We ran HSE06 on VZr3Ti2N6 [P-3m1] and found that its average volume per atom is 10 A^3/atom.

We ran PET-MAD-S 1.6 (machine-learned potential) on Ca2MgF6 [I4/mmm] and found that its average volume per atom is 12 A^3/atom.

We ran r2SCAN+rVV10 on V3Ni2 [I4/mmm] (+2% uniaxial strain along [001]) and found that its average volume per atom is 12 A^3/atom.

We ran optB88-vdW on SrPb5Te6 [C2/m] (at 4.5 GPa) and found that its average volume per atom is 33 A^3/atom.

We ran r2SCANh on RbCd3ZnPAs2 [Pmm2] and found that its average volume per atom is 25 A^3/atom.

When BaAuZn2Si [I4mm] is calculated with LDA, the average volume per atom is 20 A^3/atom.

We ran PET-OMat-S (machine-learned potential) on Cr2Mn3Al [P4/mmm] (at 5 GPa) and found that its average volume per atom is 11 A^3/atom.

We ran LDA on Hg2Br3I [Cm] and found that its average volume per atom is 30 A^3/atom.

When Co4NiPtGa6 [I4/mmm] (at 15 GPa) is calculated with HSE06, the average volume per atom is 11 A^3/atom.

When In3GaPSb3 [Amm2] is calculated with MACE-MPA-0 (machine-learned potential), the average volume per atom is 32 A^3/atom.

When RhCu5 [P4/mmm] is calculated with PBEsol, the average volume per atom is 12 A^3/atom.

When indium bismuthide (InBi) [P4/nmm] (+2.4% biaxial strain in the (001) plane) is calculated with r²SCAN (remark: doubtful: it relaxed to a cell whose proportions differ from the given one's by over 8%), the average volume per atom is 32 A^3/atom. When unstrained InBi (P4/nmm) is measured, the volume is 29.88 Å³/atom (diffraction).

When Ag2PbSiS2Se2 [Fmm2] is calculated with HSE06, the average volume per atom is 25 A^3/atom.

When WSi2C3 [P3m1] is calculated with TM, the average volume per atom is 11 A^3/atom.

We ran optPBE-vdW on Hf2ZrS4Se2 [P3m1] and found that its average volume per atom is 24 A^3/atom.

We ran HISS on Al2In2N2PAs [Pmm2] (+2% biaxial strain in the (100) plane) and found that its average volume per atom is 18 A^3/atom.

When CrB-type niobium monoboride (+1.6% biaxial strain in the (001) plane) is calculated with AM05, the average volume per atom is 11 A^3/atom. When unstrained NbB (Cmcm) is measured, the volume is 11.39 Å³/atom (diffraction).

We ran MS1 on Zr4CN [Cmmm] and found that its average volume per atom is 17 A^3/atom.

We ran HSE06 on MgCdHg2S4 [Pm] and found that its average volume per atom is 25 A^3/atom.

When Cd2HgSeTe2 [Imm2] is calculated with r²SCAN, the average volume per atom is 33 A^3/atom.

We ran HSE06 on Al3InN2PAs [Cm] and found that its average volume per atom is 17 A^3/atom.

We ran r²SCAN on TiNi2B2 [I4/mmm] and found that its average volume per atom is 9 A^3/atom.

We ran HSE06+D3(BJ) on Hf3PtSe6Te2 [P2/m] and found that its average volume per atom is 24 A^3/atom.

We ran PET-OMat-S (machine-learned potential) on In2GaAlP4 [Pm] and found that its average volume per atom is 24 A^3/atom.

When TaAu4 [I4/m] is calculated with PBEsol, the average volume per atom is 17 A^3/atom.

When aluminum antimonide (AlSb) (at 2 GPa) is calculated with PET-OMAD-S (machine-learned potential), the average volume per atom is 28 A^3/atom. As measured, AlSb (F-43m) at ambient pressure has a volume of 28.86 Å³/atom (diffraction).

We ran PBEsol on Ta2TiSiC4 [P3m1] and found that its average volume per atom is 13 A^3/atom.

When Ga4Al2PSb5 [P3m1] is calculated with PET-OMat-S (machine-learned potential), the average volume per atom is 28 A^3/atom.

When In4GeS3 [I4/mmm] (+2% uniaxial strain along [100]) is calculated with r²SCAN, the average volume per atom is 22 A^3/atom.

When perovskite potassium tantalate is calculated with PET-OMat-S (machine-learned potential), the average volume per atom is 13 A^3/atom. When KTaO3 (Pm-3m) is measured, the volume is 12.69 Å³/atom (298 K, diffraction).

We ran r²SCAN on CuPtAl2 [Cmmm] and found that its average volume per atom is 14 A^3/atom.

We ran TM on Cu3Au-type ScIr3 and found that its average volume per atom is 15 A^3/atom.